| Formula | Symmetry | Case | Method | Remark | Result | experiment |
|---|---|---|---|---|---|---|
| fluorite-type tin dioxide | - | - | r2SCAN | - | atomic volume 10.9 A^3/atom | SnO2 (P42/mnm): volume = 11.92 Å³/atom (diffraction) |
| Au1 O4 Pr2 | I4/mmm | - | PBEsol | - | N(E) within ~0.2 eV of E_F 1.973 states/eV per atom; spin polarization near the Fermi level 97.36 %; largest local spin magnetic moment μ_spin 1.814 μ_B | - |
| ferberite (iron tungstate) | - | +1.6% [001] uniaxial strain | PBE | - | longest center-to-vertex distance in the O coordination polyhedron 2.131 angstrom; mean transverse normal strain -0.477 % | - |
| ordered Ga0.8Al0.2P | Cm | biaxially strained by -1% in the (001) plane | GFN1-xTB (tight binding) | - | atomic volume 22.0 A^3/atom | - |
| t-hafnium oxide | - | biaxially strained by +3% in the (110) plane | PBE | without LO-TO splitting | highest optical phonon frequency at Γ 637 1/cm | unstrained HfO2 (monoclinic, P21/c): highest zone-centre phonon = 774 cm⁻¹ (highest Raman-active mode, Raman spectroscopy) |
| F2 H1 P1 | P2_12_12_1 | biaxially strained by +1% in the (001) plane | rev-vdW-DF2 | - | atomic volume 13.6 A^3/atom | - |
| Mn1 Nb1 O4 | P2/c | - | HSE06 | not the ground state | largest local spin magnetic moment μ_spin 3.302 μ_B | - |
| cadmium pyroarsenate | C2/m | with the lattice vectors of Zn2As2O7 | PBEsol | - | average nearest-neighbor distance ⟨d_NN⟩ 1.751 angstrom; ⟨d⟩ from the Cd site to its 6 NNs 2.176 angstrom | - |
| Ba2 Bi2 O2 Se3 | C2/m | -0.75% [010] uniaxial strain | PBEsol | - | atomic volume 26.0 A^3/atom | unstrained Ba2 Bi2 O2 Se3 (P21/c): volume = 26.45 Å³/atom (295 K, diffraction) |
| O5 Ti1 W1 | Pmm2 | -1.6% [010] uniaxial strain | r2SCAN | - | cell length a 3.830 angstrom; cell length b 12.46 angstrom; lattice parameter c 3.827 angstrom; calculated density 5.667 g/cm³; average nearest-neighbor distance ⟨d_NN⟩ 1.810 angstrom; shortest bond length from Ti to its first coordination sphere 1.734 angstrom | - |
| Mg2HgIn2Si | Pm | - | LDA | - | N(E) within ~0.4 eV of E_F 0.348 states/eV per atom | - |
| rock-salt indium nitride | Fm-3m | biaxially strained by -0.75% in the (001) plane | MACE-MPA-0 (machine-learned potential) | - | lowest zone-center optical phonon frequency (negative if imaginary) 178.0 1/cm | - |